When LaBiAl2O6 [I-42m] is calculated with WC, the electron effective mass is 0.30 m0.

We ran PBEsol on ordered SnS0.2Se0.4Te0.4 [Imm2] (+2% equibiaxial strain in (100)) and found that its V/N is 28.4 Å3/atom.

We ran PET-OMat-S (machine-learned potential) on N2ScY [C2/m] (C2/m-ordered) and found that its V/N is 13.2 Å3/atom.

We ran PBEsol on a nanosheet of SeSnTe and found that its average nearest-neighbor distance is 2.694 Å, its vertical distance between the top and bottom atoms is 5.503 Å, its a-axis lattice constant is 3.902 Å, its lattice parameter b is 6.041 Å and its average nearest-neighbor distance at the 6-coordinate Sn site is 2.882 Å.

We ran r2SCAN on LiO6SbW [Imma] and found that its V/N is 14.8 Å3/atom.

We ran HSE06 on α-ClCs [Pm-3m] (-0.75% equibiaxial strain in (001)) and found that its calculated bandgap energy is 6.74 eV. In the lab, unstrained ClCs (ClCs type, Pm-3m) shows a band gap of 8.3 eV (mostly low-temperature values).

When AlNbO4 [Pbcn] (+2.4% equibiaxial strain in (001)) is calculated with r2SCAN+D3(BJ)-ATM, the static relative permittivity is 100.3. In experiments on unstrained AlNbO4 (C2/m), the static permittivity is 12 (ceramic, at microwave frequency).

We ran PBEsol on FeB-type NiY [Pnma] (+1.6% equibiaxial strain in (001)) and found that its V/N is 19.6 Å3/atom. Experiment gives unstrained NiY (Pnma) a volume of 20.34 Å³/atom (diffraction).

We ran LDA on CdS3Zn2 [P3m1] (-3% axial strain in the [11-20] direction) and found that its calculated bandgap energy is 1.16 eV.

When ordered Al0.75Ga0.25N [P3m1] is calculated with PET-OMat-S (machine-learned potential), the V/N is 10.9 Å3/atom.

When HgPbSe2 [P4/mmm] (P = 1.5 GPa) is calculated with r2SCAN, the V/N is 25.9 Å3/atom.

When a sheet of In2SeS is calculated with PBE, the a-axis lattice constant is 3.988 Å, the average nearest-neighbor distance is 2.611 Å, the vertical distance between the top and bottom atoms is 5.274 Å, the shortest In–neighbor distance in the first coordination shell is 2.567 Å and the longest In bond length in the first coordination shell is 2.817 Å.

When GaZn [P-6m2] (at the lattice parameters of CdZn) is calculated with PBEsol (remark: doubtful), the ⟨v_F⟩ is 14.27 10⁵ m/s.

When Ge2OF5 [C2/m] is calculated with PBEsol, the E_form is -2.22 eV per atom.

We ran r2SCAN on Ba2GaO6Ta [P4/mmm] (+1.2% equibiaxial strain in (100)) and found that its strain energy per atom is 3.499 meV atom⁻¹ and its direction-averaged in-plane stress σ_ip (positive for tension) is 3.431 GPa.

We ran LDA on ordered Zr0.5Ti0.5N [R-3m] (+1% equibiaxial strain in (0001)) and found that its calculated bandgap energy is 0.00 eV.

We ran LDA on demicheleite-(Br) (BiSBr) [Pnma] (+0.75% uniaxial strain along [010]) and found that its electron effective mass is 0.36 m0.

When C8Rb [P6/mmm] (biaxially strained by +2% in the (0001) plane, cell otherwise fixed) is calculated with PBEsol, the electronic DOS in a window of about ±0.2 eV centered on the Fermi energy is 0.235 states/eV per atom and the direction-averaged in-plane stress σ_ip (positive for tension) is 12.36 GPa.

We ran PBE on Ag2PdSn [Pm] and found that its a-axis lattice constant is 5.234 Å, its lattice parameter b is 4.762 Å, its cell length c is 5.872 Å, its mass per unit volume is 10.01 g/cm^3, its average nearest-neighbor distance is 2.853 Å and its conventional unit-cell parameter β is 90.84 °.

We ran rigid-ion Morse (force field) on GeO6Sr2Zr [C2/m] (remark: doubtful) and found that its V/N is 12.7 Å3/atom.

When Cd3ZnS4 [P-43m] (+4.5% shear strain between [001] and [110]) is calculated with PBEsol (remark: doubtful), the mean electronic dielectric constant ε_∞ is 6.392.

We ran PBEsol+D3(BJ)-ATM on CaMg2Sb2 [P-3m1] and found that its θ_D from elastic constants is 297.6 K.

We ran HSE06 on ClI2NY2 [P-4m2] and found that its calculated bandgap energy is 1.37 eV.

We ran SevenNet-l3i5 (machine-learned potential) on ordered SnZr0.5Ti0.5O3 [P4mm] (remark: without LO-TO splitting) and found that its top zone-centre optical mode is 780 1/cm.